Computed values

As measured, SiC (3C, F-43m) at ambient pressure has a smallest direct gap of 6.0 eV (298 K).
Task: estimate the GW (G0W0 from PBE) result for 3C-SiC (F-43m) (at 6 GPa).
Answer: computed smallest valence-to-conduction band gap at the same k-point 5.677 eV

Experimentally, unstrained ZnSe (F-43m) has a band gap of 2.6 eV (300 K).
Q: What does GW (G0W0 from PBE) give for zinc-blende ZnSe (F-43m) (+2% biaxial strain in the (111) plane)?
A: The computed smallest valence-to-conduction band gap at the same k-point is 1.869 eV.

Task: estimate the GW (G0W0 from PBE) result for tetragonal calcium carbide (under an applied pressure of 15 GPa).
Answer: computed smallest valence-to-conduction band gap at the same k-point 3.579 eV

In experiments on RbBr (Fm-3m), the band gap is 7.7 eV (single crystal).
Q: What does GW (G0W0 from PBE) give for CsCl-type RbBr (Pm-3m)?
A: The computed smallest valence-to-conduction band gap at the same k-point is 6.617 eV.

In the lab, GaP (F-43m) at ambient pressure shows a smallest direct gap of 2.78 eV (298 K, at zone centre).
Task: estimate the GW (G0W0 from PBE) result for zinc-blende gallium phosphide (F-43m) (under an applied pressure of 0.5 GPa).
Answer: computed smallest valence-to-conduction band gap at the same k-point 2.850 eV

Q: What does PBE0@PBE give for C2 Si1 Zr1 (R3m)?
A: The computed smallest valence-to-conduction band gap at the same k-point is 2.467 eV.

Task: estimate the MS2 result for Ba1 Bi1 Li1 (P63/mmc) (at the lattice parameters of LiBaSb).
Answer: computed smallest valence-to-conduction band gap at the same k-point 0.671 eV

Measurements on BN (hexagonal (layered), P63/mmc) find a smallest direct gap of 6.42 eV (film, 300 K, photocurrent excitation spectroscopy).
Q: What does PBEsol give for c-boron nitride (under biaxial strain of +1% in the (111) plane)?
A: The computed smallest valence-to-conduction band gap at the same k-point is 8.578 eV.

Experimentally, unstrained SiO2 (P42/mnm) has an optical gap of 8.75 eV (single crystal, 290 K, optical absorption threshold).
Q: What does WC give for low quartz (silica) (under biaxial strain of -0.5% in the (0001) plane)?
A: The computed smallest valence-to-conduction band gap at the same k-point is 6.200 eV.

Measurements on ZnS (P63mc) find a band gap of 3.91 eV (2H, 2 K, gap at Gamma).
Q: What does WC give for wurtzite ZnS (P63mc) (started as wurtzite)?
A: The computed smallest valence-to-conduction band gap at the same k-point is 2.123 eV.

Experiment gives LiNbO3 (R3c) a smallest direct gap of 4.3 eV (single crystal, 298 K, direct transition).
Q: What does PBE give for ferroelectric LiNbO3 (R3c)?
A: The computed smallest valence-to-conduction band gap at the same k-point is 3.591 eV.

Task: estimate the LAK result for Sn2GeSi (P-4m2) (+1.2% biaxial strain in the (001) plane).
Answer: computed smallest valence-to-conduction band gap at the same k-point 0.463 eV

In experiments on unstrained LiGaO2 (orthorhombic, Pna21), the band gap is 5.6 eV.
Q: What does r2SCAN+rVV10 give for lithium gallate (LiGaO2) (I41/amd) (at the lattice parameters of LiInO2)?
A: The computed smallest valence-to-conduction band gap at the same k-point is 2.825 eV.

Task: estimate the GW (G0W0 from PBE) result for Al1 Ga3 P4 (P3m1).
Answer: computed smallest valence-to-conduction band gap at the same k-point 2.325 eV

When PbS (Fm-3m) is measured, the smallest direct gap is 0.41 eV (rocksalt, 300 K, direct).
Task: estimate the LDA result for galena (lead sulfide) (remark: doubtful: the gap is so narrow that the bands may be crossed or inverted).
Answer: computed smallest valence-to-conduction band gap at the same k-point 0.053 eV

Task: estimate the PBEsol result for Al2 P1 Sb1 (P-4m2).
Answer: computed smallest valence-to-conduction band gap at the same k-point 0.521 eV

Task: estimate the PBEsol result for cubic antiperovskite K3OI (under an applied pressure of 2 GPa).
Answer: computed smallest valence-to-conduction band gap at the same k-point 1.251 eV

Q: What does PBE give for B1 In1 P1 Sb1 (R3m) (under biaxial strain of +1.5% in the (0001) plane)?
A: The computed smallest valence-to-conduction band gap at the same k-point is 0.632 eV.

Q: What does HSE06@PBE give for CdH2O2 (P-3m1)?
A: The computed smallest valence-to-conduction band gap at the same k-point is 3.733 eV.

As measured, unstrained BaSe (NaCl type, Fm-3m) has a smallest direct gap of 3.66 eV (single crystal, 2 K, direct gap at X point).
Q: What does GW (G0W0 from PBE) give for rock-salt BaSe (Fm-3m) (-1% biaxial strain in the (001) plane)?
A: The computed smallest valence-to-conduction band gap at the same k-point is 3.253 eV.

Q: What does HSE06@PBE give for Mg1 Te2 Zn1 (P3m1)?
A: The computed smallest valence-to-conduction band gap at the same k-point is 2.143 eV.

Experimentally, MgGeO3 (Pbca) at ambient pressure has an optical gap of 5.68 eV (polycrystal, 295 K, diffuse reflectance).
Task: estimate the GLLB-SC result for ilmenite-type MgGeO3 (R-3) (at 12 GPa).
Answer: computed smallest valence-to-conduction band gap at the same k-point 7.405 eV

When unstrained Ca2 N2 Zn1 (crystalline Ca2 N2 Zn1, I4/mmm) is measured, the smallest direct gap is 1.9 eV (powder).
Q: What does HSE06@PBE give for Ca2 N2 Zn1 (I4/mmm) (under biaxial strain of +1.6% in the (001) plane)?
A: The computed smallest valence-to-conduction band gap at the same k-point is 2.070 eV.

Q: What does HSEsol give for Al1 B1 P2 (P-4m2)?
A: The computed smallest valence-to-conduction band gap at the same k-point is 1.373 eV.

Task: estimate the LDA result for NaLi2Sb (Fm-3m) (at 5 GPa).
Answer: computed smallest valence-to-conduction band gap at the same k-point 2.365 eV

As measured, MgO (Fm-3m) has a band gap of 7.8 eV (magnesia).
Q: What does GW (G0W0 from PBE) give for magnesium oxide (MgO) (Fm-3m)?
A: The computed smallest valence-to-conduction band gap at the same k-point is 7.213 eV.

Experiment gives La2O3 (C-form, Ia-3) an optical gap of 5.6 eV (film, onset of strong absorption, UV absorption edge).
Q: What does WC give for hexagonal lanthanum oxide (P-3m1) (under uniaxial strain of -3.6% in the [0001] direction, other dimensions fixed)?
A: The computed smallest valence-to-conduction band gap at the same k-point is 3.883 eV.

Experimentally, NaI (Fm-3m) has an optical gap of 5.6 eV (lowest absorption peak).
Task: estimate the WC result for sodium iodide (NaI) (Fm-3m).
Answer: computed smallest valence-to-conduction band gap at the same k-point 3.601 eV

Q: What does PBEsol give for Al1 N3 Sc1 Y1 (P3m1) (under biaxial strain of -1% in the (0001) plane)?
A: The computed smallest valence-to-conduction band gap at the same k-point is 1.371 eV.

Q: What does rSCAN give for cubic antiperovskite Na3OCl (biaxially strained by +1.5% in the (001) plane, cell otherwise fixed)?
A: The computed smallest valence-to-conduction band gap at the same k-point is 2.560 eV.

Experiment gives unstrained PtS (tetragonal, B17, P42/mmc) an optical gap of 0.8 eV (polycrystal).
Task: estimate the r2SCAN+rVV10 result for PtS (P42/mmc) (-1.5% biaxial strain in the (001) plane).
Answer: computed smallest valence-to-conduction band gap at the same k-point 0.655 eV

Q: What does PBE0 give for antifluorite lithium sulfide?
A: The computed smallest valence-to-conduction band gap at the same k-point is 6.163 eV.